First-principles data

Q: What does HSE give for monoclinic AuBiO2 (C2/m)?
A: The computed E_gap is 0.70 eV.

Q: What does r2SCAN+rVV10 give for orthorhombic Cs2S2 (Immm)?
A: The bulk elastic modulus is 15 GPa.

Task: estimate the r2SCAN+rVV10 result for monoclinic GeTe4Tm2 (Pc).
Answer: mass density 6.97 g/cc and energy above the convex hull of competing phases 20 meV atom⁻¹

Q: What does r2SCAN+rVV10 give for orthorhombic Au3P2 (Cmcm) (non-spin-polarized)?
A: The average volume per atom is 19.4 Å³/atom.

Q: What does r2SCAN+U give for rhombohedral B2F27Fe7 (R-3)?
A: The formation energy is -2.57 eV atom⁻¹.

Task: estimate the HSE result for triclinic NbO8Ta2 (P-1).
Answer: computed min. direct gap 4.35 eV

Q: What does HSE give for rhombohedral Fe6O12Te (R-3)?
A: The computed E_gap is 3.27 eV.

Task: estimate the r2SCAN+U result for rhombohedral Mn2NiO6W (R3).
Answer: average volume per atom 11.2 Å³/atom

Q: What does PBEsol+DMFT at 600 K with a fixed double counting, paramagnetic give for rhombohedral Co3Cu5 (R-3m) (double counting: fixed, bands: pbesol, kelvin: 600)?
A: The paramagnetic DMFT band gap is 0.0 eV, the DMFT mass enhancement is 2.63, the electronic specific heat coefficient γ per formula unit from dynamical mean-field theory is 77.7 mJ/(mol K²), the max. long-lived local moment m_z (DMFT, PM phase) is 0.96 μB and the largest equal-time local moment ⟨m_z²⟩^(1/2) from dynamical mean-field theory (DMFT) is 1.64 μB.

As measured, AgCsF3 (I4/mcm) has a volume of 17.94 Å³/atom (diffraction).
Task: estimate the r²SCAN result for tetragonal AgCsF3 (I4/mcm).
Answer: average volume per atom 17.9 Å³/atom

Task: estimate the r2SCAN+rVV10 result for Zn5CN2 (C222).
Answer: net spin moment 0.00 μ_B/atom

Q: What does r2SCAN+rVV10 give for triclinic InN5Zr3 (P-1)?
A: The net spin moment is 0.00 μ_B/atom.